Computed values

rev-vdW-DF2 run on OF2 (Pnma) finished: volume = 15.2 Å³/atom
r2SCAN run on AsOsZr (P-62m) finished: volume = 16.5 Å³/atom
r2SCAN+D4 run on GePtZr (Pnma) finished: volume = 17.0 Å³/atom; vs experimental value: volume 16.91 Å³/atom (295 K, diffraction)
r2SCAN+rVV10 run on CsAcSe2 (R-3m) finished: volume = 38.2 Å³/atom
rev-vdW-DF2 run on Ba5F8Sb2Te4 (Fmm2) finished: volume = 25.7 Å³/atom
r2SCAN+rVV10 run on NaI (Fm-3m) finished: volume = 32.7 Å³/atom; vs experimental value: volume 33.90 Å³/atom (diffraction)
r2SCAN run on AgCa2LiP2 (Pnma) finished: volume = 20.1 Å³/atom
rev-vdW-DF2 run on F24Ge2Sn4Ti3 (C2) finished: volume = 15.1 Å³/atom
r2SCAN run on F4Li2Mg (Cmmm) finished: volume = 10.1 Å³/atom
HSE06+D3 run on KPS2 (Pnma) finished: volume = 23.9 Å³/atom
r2SCAN+rVV10 run on Au2RbSb2Sr (P-3m1) finished: volume = 30.9 Å³/atom
r2SCAN run on AlCaF6Na (P312) finished: volume = 12.7 Å³/atom; vs experimental value: AlCaF6Na (P321): volume 12.95 Å³/atom (diffraction)